Simulation summary

According to PBEsol, P on the Ge site in Si$_{4}$C$_{3}$Ge (Amm2) (1 in 4) has a unit cell dimension a of 3.191 Å, a b lattice parameter of 6.623 Å, a lattice parameter c of 9.358 Å, an average distance from the impurity site to the 4 nearest atoms of 2.175 Å and a relative change in volume per atom of -1.233 %.

According to PBE, C on the N site in Mg$_{4}$TiN$_{4}$ (P-43m) (6.25% C) has a unit cell dimension a of 4.862 Å, an average distance from the impurity site to the 5 nearest atoms of 2.223 Å and a relative change in volume per atom of 1.087 %.

At the PBE level, Hf$_{4}$N$_{3}$ (I4/mmm) shows a unit cell dimension a of 4.532 Å, a lattice parameter c of 9.127 Å, a ρ of 13.39 g/cm³, an average nearest-neighbor distance of 2.232 Å and a closest atom–atom distance of 2.185 Å.

At the LDA level, HfTiN2 (P4/mmm) shows a unit cell dimension a of 3.063 Å, a lattice parameter c of 4.330 Å, a ρ of 10.40 g/cm³, an average nearest-neighbor distance of 2.165 Å and a closest atom–atom distance of 2.165 Å.

At the LDA level, PtCuSn2 (P-3m1) shows a unit cell dimension a of 4.094 Å, a lattice parameter c of 5.176 Å, a ρ of 10.96 g/cm³, an average nearest-neighbor distance of 2.636 Å and a closest atom–atom distance of 2.588 Å.

At the PBE level, S on the P site in CuPt-ordered GaP$_{0.5}$As$_{0.5}$ (25% S) shows a unit cell dimension a of 4.015 Å, a lattice parameter c of 19.57 Å, an average distance from the impurity site to the 4 nearest atoms of 2.507 Å and a relative change in volume per atom of 2.319 %.

At the PBE+D3(BJ) level, Sb on the Se site (site 1 of 3) in ordered WS$_{0.5}$Se$_{1.5}$ (Pmn2$_{1}$) (8.33% Sb) shows a unit cell dimension a of 3.254 Å, a lattice parameter c of 5.642 Å, an average distance from the impurity site to the 3 nearest atoms of 2.754 Å and a relative change in volume per atom of 0.924 %.

According to PBEsol, MgZn$_{5}$S$_{6}$ (P3m1) has a unit cell dimension a of 3.810 Å and a lattice parameter c of 18.79 Å.

At the PBE level, Y substituting for Hf in monoclinic HfO2 (P21/c) (12.5% Y) shows a unit cell dimension a of 5.248 Å, a b lattice parameter of 5.233 Å, a lattice parameter c of 5.373 Å, an average distance from the impurity site to the 7 nearest atoms of 2.286 Å and a relative change in volume per atom of 2.409 %.

As measured, KInP2S7 (C2) has a = 8.751, b = 9.969, c = 6.315 Å (X-ray diffraction on a twinned crystal, on the paper's own axes). According to PBE, KInP2S7 (C2) has a unit cell dimension a of 8.908 Å, a b lattice parameter of 10.15 Å and a lattice parameter c of 6.805 Å.

At the LDA level, ordered Ge$_{0.25}$Si$_{0.75}$ (C2/m) shows a unit cell dimension a of 12.79 Å, a b lattice parameter of 3.864 Å, a lattice parameter c of 6.683 Å and a β (conventional cell) of 100.0 degrees.

At the PBE level, Na on the Ca site in cubic CaF$_{2}$ (1 in 8) shows a unit cell dimension a of 5.529 Å, an average distance from the impurity site to the 8 nearest atoms of 2.477 Å and a relative change in volume per atom of 0.799 %.

According to r²SCAN, B on the C site in TiZrCN (R3m) (1 in 7) has a unit cell dimension a of 3.178 Å, a lattice parameter c of 15.55 Å, an average distance from the impurity site to the 6 nearest atoms of 2.266 Å and a relative change in volume per atom of 0.840 %.

At the PBE+D3(BJ) level, Cl on the Se site in ordered InSe$_{0.5}$S$_{0.5}$ (P-6m2) (1 in 8) shows a unit cell dimension a of 3.959 Å, a lattice parameter c of 16.36 Å, an average distance from the impurity site to the 3 nearest atoms of 2.739 Å and a relative change in volume per atom of 0.138 %.

According to r²SCAN, Ge$_{3}$C (P2/m) has a unit cell dimension a of 6.009 Å, a b lattice parameter of 3.615 Å, a lattice parameter c of 6.459 Å and a β (conventional cell) of 90.59 degrees.

Experimentally, Ta (Im-3m) has a = 3.296 Å (bcc) and a density of 16.6 g/cm³ (bulk). According to PBE, Ta (Im-3m) has a unit cell dimension a of 3.319 Å, a ρ of 16.44 g/cm³, an average nearest-neighbor distance of 2.874 Å and an average distance between Ta and its 8 nearest neighbours of 2.874 Å.

At the r²SCAN level, Ga on the Hg site in stannite Cu$_{2}$HgGeS$_{4}$ (1 in 4) shows a unit cell dimension a of 5.490 Å, a lattice parameter c of 10.48 Å, an average distance from the impurity site to the 4 nearest atoms of 2.340 Å and a relative change in volume per atom of -0.806 %.

At the PBEsol level, SmScIr$_{4}$ (F-43m) shows a unit cell dimension a of 7.439 Å, a ρ of 15.56 g/cm³, an average nearest-neighbor distance of 2.778 Å and an average distance between Ir and its 6 nearest neighbours of 2.630 Å.

At the r²SCAN level, ordered In$_{0.75}$Ga$_{0.25}$P (Cm) shows a unit cell dimension a of 13.59 Å, a b lattice parameter of 4.092 Å, a lattice parameter c of 7.103 Å, a ρ of 4.595 g/cm³, an average nearest-neighbor distance of 2.459 Å and a β (conventional cell) of 99.92 degrees.

At the r²SCAN level, N substituting for O (site 2 of 4) in YBCO (YBa2Cu3O7) (7.14% N) shows a unit cell dimension a of 3.776 Å, a b lattice parameter of 3.917 Å, a lattice parameter c of 11.64 Å, an average distance from the impurity site to the 2 nearest atoms of 1.881 Å and a relative change in volume per atom of 0.022 %.

At the PBE level, B on the Ge site in ordered Sn$_{0.5}$Ge$_{0.5}$ (P4/nmm) (1 in 16) shows a unit cell dimension a of 3.457 Å, a lattice parameter c of 7.834 Å, an average distance from the impurity site to the 9 nearest atoms of 2.963 Å and a relative change in volume per atom of -2.185 %.

At the r²SCAN level, Ba$_{2}$GaTaO$_{6}$ (Fm-3m) shows a unit cell dimension a of 8.071 Å.

At the PBE level, Ta$_{2}$Nb$_{2}$TiC$_{5}$ (Cm) shows a unit cell dimension a of 10.45 Å, a b lattice parameter of 3.148 Å and a lattice parameter c of 7.715 Å.

According to r²SCAN, Nb on the W site in β-WSi$_{2}$ (1 in 9) has a unit cell dimension a of 4.613 Å, a lattice parameter c of 6.573 Å, an average distance from the impurity site to the 10 nearest atoms of 2.634 Å and a relative change in volume per atom of 0.857 %.